First-principles data

Calculations on Sn$_{4}$Cu (Ccce, #68) (-1% strain applied along the [010] axis) with CHGNet 0.3.0 (machine-learned potential) yield a mean atomic volume of 24.7 A^3/atom.
With r2SCAN, we obtain for Ti2V2Si3Pd (Pm) a mean atomic volume of 14.6 A^3/atom.
With PET-OMAD-S (machine-learned potential), we obtain for minium (Pb$_{3}$O$_{4}$) (+2% strain applied along the [100] axis) a mean atomic volume of 18.8 A^3/atom. Experimentally, unstrained Pb3O4 (P42/mbc) has a volume of 18.20 Å³/atom (293 K, diffraction).
With MACE-MPA-0 (machine-learned potential), we obtain for Ag$_{3}$Cu$_{2}$Au$_{3}$ (P$\bar{4}$m2, #115) a mean atomic volume of 16.6 A^3/atom.
Calculations on Zr2TiO6 (P-3m1) (at 12 GPa) with PBE yield a mean atomic volume of 10.1 A^3/atom.
Calculations on Sr$_{2}$BaCl$_{6}$ (P$\bar{6}$, #174) (-3% (0001) biaxial strain) with r2SCAN yield a mean atomic volume of 25.9 A^3/atom.
Calculations on ZnCdPt$_{2}$ (P4/mmm, #123) with PBEsol yield a mean atomic volume of 15.3 A^3/atom. When it is measured, the volume is 15.22 Å³/atom (diffraction).
Calculations on Ag2H2OSe (Pm) with LDA (remark: doubtful: it relaxed to a cell whose proportions differ from the given one's by over 8%) yield a mean atomic volume of 13.6 A^3/atom.